{"compound": "rutile HfO2", "space_group": "P42/mnm", "method": "LDA", "mean electron effective mass [electron masses]": 0.72}
{"compound": "trigonal In4TeSeS2", "space_group": "P3m1", "method": "LDA", "volume [Å³ per atom]": 28}
{"compound": "Ti2PdZn", "space_group": "P4/mmm", "system": "-1% biaxial strain in the (001) plane", "method": "r2SCAN", "volume [Å³ per atom]": 15}
{"compound": "tetragonal HfSnO4", "space_group": "I41md", "method": "PBE", "formation energy [eV per atom]": -2.5}
{"compound": "hexagonal YFe5", "space_group": "P6/mmm", "system": "-2% biaxial strain in the (0001) plane", "method": "PBEsol", "lattice constant a [Å]": 4.799, "lattice constant c [Å]": 3.928, "density [g/cm³]": 7.803, "mean distance to the nearest neighbour [Å]": 2.463, "shortest distance from Fe to its first shell of neighbours [Å]": 2.399, "longest distance from Fe to its first shell of neighbours [Å]": 2.403, "experiment": "unstrained YFe5 (P6/mmm): a = 4.87, c = 4.06 Å (diffraction)"}
{"compound": "Fe14CoNi", "space_group": "Cmmm", "system": "+2% biaxial strain in the (001) plane, other dimensions held", "method": "EAM (force field)", "energy relative to the unstrained cell [meV/atom]": 11.17, "mean in-plane stress, positive in tension [GPa]": 7.286}
{"compound": "trigonal Li2CuBr3", "space_group": "P-3m1", "method": "HSE06", "calculated smallest direct gap [eV]": 3.293}
{"compound": "rhombohedral KBiO2", "space_group": "R-3m", "system": "on the lattice of RbBiO2", "method": "PBE", "mean distance to the nearest neighbour [Å]": 2.588, "mean distance from the K site to its 6 nearest neighbours [Å]": 2.908}
{"compound": "trigonal ordered Sn0.875Si0.125", "space_group": "P3m1", "method": "GFN1-xTB (tight binding)", "volume [Å³ per atom]": 33}
{"compound": "cubic AlSb", "method": "PBE", "formation energy [eV per atom]": -0.2, "experiment": "formation enthalpy -50.4 kJ/mol"}
{"compound": "orthorhombic ZrCoSi4", "space_group": "Amm2", "method": "PET-OMat-S (machine-learned potential)", "volume [Å³ per atom]": 14}
{"compound": "In2BAlN4", "space_group": "I-4", "system": "-2% biaxial strain in the (001) plane", "method": "PBE+D4", "energy relative to the unstrained cell [meV/atom]": 7.140, "mean in-plane stress, positive in tension [GPa]": -5.241}
{"compound": "orthorhombic LiH2OCl", "space_group": "Cmcm", "system": "+1.5% biaxial strain in the (100) plane, other dimensions held", "method": "r2SCAN", "mean electron effective mass [electron masses]": 0.47}
{"compound": "C3Si5", "space_group": "C2/c", "method": "PBE", "formation energy [eV per atom]": 0.2}
{"compound": "MnCrF4", "space_group": "Cmmm", "method": "r2SCAN", "net magnetic moment [μB per atom]": 0.2}
{"compound": "rhombohedral Al5NP2As2", "space_group": "R3m", "method": "PBEsol", "formation energy [eV per atom]": -0.5}
{"compound": "rock-salt ScN", "system": "-2.25% biaxial strain in the (001) plane, other dimensions held", "method": "SCAN", "energy relative to the unstrained cell [meV/atom]": 25.67, "mean in-plane stress, positive in tension [GPa]": -15.81}
{"compound": "tetragonal In3PAs2", "space_group": "I-4m2", "system": "+1.5% biaxial strain in the (001) plane", "method": "GFN1-xTB (tight binding)", "energy relative to the unstrained cell [meV/atom]": 2.058, "mean in-plane stress, positive in tension [GPa]": 0.798}
{"compound": "rhombohedral Sn2GePb", "space_group": "R3m", "method": "PET-MAD-S 1.6 (machine-learned potential)", "elastic constant C44 [GPa]": 15.22, "Poisson's ratio (Hill average)": 0.311, "longitudinal speed of sound in a polycrystal [km/s]": 3.233, "transverse speed of sound in a polycrystal [km/s]": 1.693, "elastic Debye temperature [K]": 174.1}
{"compound": "orthorhombic ErHf2Zr", "space_group": "Pmm2", "method": "SevenNet-0 (machine-learned potential)", "lowest optical phonon at the zone centre (negative if imaginary) [cm⁻¹]": 35.99}
{"compound": "Sn2GeSi3P8", "space_group": "Pm", "method": "SevenNet-l3i5 (machine-learned potential)", "formation energy [eV per atom]": 0.0}
{"compound": "hexagonal Zr3Ge3N8", "space_group": "P-6", "method": "PBEsol", "mean electron effective mass [electron masses]": 0.35}
{"compound": "tetragonal MgAlSi", "space_group": "P4/nmm", "system": "on the lattice of NaAlSi", "method": "PBEsol", "density of states within about 0.2 eV of the Fermi level [states/eV per atom]": 0.380}
{"compound": "rhombohedral Li4PdCdAl2", "space_group": "R3m", "method": "PET-OMAD-S (machine-learned potential)", "shear modulus (Hill average) [GPa]": 28.95, "Young's modulus (Hill average) [GPa]": 74.06, "elastic constant C11 [GPa]": 110.9, "elastic constant C12 [GPa]": 35.62, "elastic constant C13 [GPa]": 22.60, "elastic constant C33 [GPa]": 119.6}